First-principles data

We ran optB86b-vdW on AsSeI (P2$_1$/c, no. 14) (remark: it relaxed far from the starting structure) and found that its volume is 28.9 Å³ per atom. In the lab, it shows a volume of 30.09 Å³/atom (diffraction). We ran revPBE on orthorhombic palladium disulfide (remark: it relaxed far from the starting structure) and found that its volume is 34.8 Å³ per atom. As measured, it has a volume of 18.99 Å³/atom (diffraction). We ran vdW-DF3-opt2 on RhSi (rhodium silicide) (P2$_1$/c, no. 14) and found that its volume is 13.3 Å³ per atom. As measured, it has a volume of 13.04 Å³/atom (diffraction). When chalcopyrite ZnSnAs2 (I-42d) is calculated with r²SCAN, the volume is 25.3 Å³ per atom. Measurements on it find a volume of 25.04 Å³/atom (diffraction). We ran PBE+D3 on CdCl2-type nickel(II) chloride (R$\bar{3}$m, no. 166) (remark: D3 may have made this false) and found that its volume is 19.6 Å³ per atom. Experiment gives NiCl2 (R-3m) a volume of 20.31 Å³/atom (diffraction). We ran SCAN on InBiBa$_2$S$_5$ (Cmc2$_1$, no. 36) and found that its volume is 27.6 Å³ per atom. As measured, it has a volume of 27.36 Å³/atom (293 K, diffraction). When alpha-Cs3Sb2Cl9 (P321) is calculated with PBE, the volume is 36.2 Å³ per atom. When it is measured, the volume is 33.68 Å³/atom (diffraction). When beta-cadmium tellurite (Pnma, no. 62) is calculated with PBE, the volume is 15.8 Å³ per atom. Experimentally, it has a volume of 14.95 Å³/atom (293 K, diffraction). When Ce$_{15}$B$_8$N$_{25}$ (R$\bar{3}$c, no. 167) is calculated with B3LYP, the volume is 13.3 Å³ per atom. Experimentally, it has a volume of 13.38 Å³/atom (diffraction). We ran AM05 on CdSb (Pbca) and found that its volume is 28.6 Å³ per atom. Experiment gives CdSb (Pbca) a volume of 28.46 Å³/atom (diffraction). We ran PBE0 on FeCaSi$_2$O$_6$ hedenbergite and found that its volume is 11.4 Å³ per atom. As measured, FeCaSi2O6 (C2/c) has a volume of 11.27 Å³/atom (diffraction). We ran revPBE on delafossite AgInO2 (R-3m) and found that its volume is 15.7 Å³ per atom. As measured, it has a volume of 14.63 Å³/atom (diffraction). When tetragonal copper metaborate (I4̄2d) is calculated with BLYP, the volume is 9.3 Å³ per atom. In experiments on it, the volume is 8.90 Å³/atom (diffraction). We ran AM05 on In$_2$La$_2$BaS$_7$ (Pbam, no. 55) and found that its volume is 24.0 Å³ per atom. We ran PBE on Sc$_5$Si$_3$ (P6$_3$/mcm, no. 193) and found that its volume is 19.7 Å³ per atom. When CuHgSe$_2$O$_6$ (P2$_1$/c, no. 14) is calculated with PBE+D3, the volume is 14.9 Å³ per atom. Experimentally, CuHgSe2O6 (P21/c) has a volume of 14.51 Å³/atom (293 K, diffraction). When L12 TaRh3 (Pm-3m) is calculated with HSE06, the volume is 14.2 Å³ per atom. As measured, TaRh3 (Pm-3m) has a volume of 14.38 Å³/atom (diffraction). We ran revPBE+D3 on Tl3VS4 (I-43m) and found that its volume is 26.1 Å³ per atom. Experiment gives it a volume of 26.41 Å³/atom (diffraction). When Au$_2$Tm (I4/mmm, no. 139) is calculated with rev-vdW-DF2, the volume is 20.0 Å³ per atom. In experiments on Au2Tm (I4/mmm), the volume is 19.69 Å³/atom (diffraction). We ran HSEsol on LiSrAl$_3$N$_4$ (strontium lithium nitridoaluminate) (P$\bar{1}$, no. 2) and found that its volume is 11.2 Å³ per atom. We ran revPBE on chalcopyrite AGSe and found that its volume is 26.5 Å³ per atom. Experiment gives it a volume of 24.42 Å³/atom (diffraction). When Ba4Ga4SnSe12 (P-421c) is calculated with r2SCAN+D4, the volume is 29.0 Å³ per atom. Experiment gives Ba4Ga4SnSe12 (P-421c) a volume of 28.69 Å³/atom (153 K, diffraction). We ran vdW-DF-cx on inverse Heusler CoFe$_2$Si (F$\bar{4}$3m, no. 216) and found that its volume is 10.7 Å³ per atom. When KPb$_2$Cl$_5$ (potassium lead chloride) (P2$_1$/c, no. 14) is calculated with BLYP, the volume is 35.2 Å³ per atom. As measured, it has a volume of 27.44 Å³/atom (diffraction).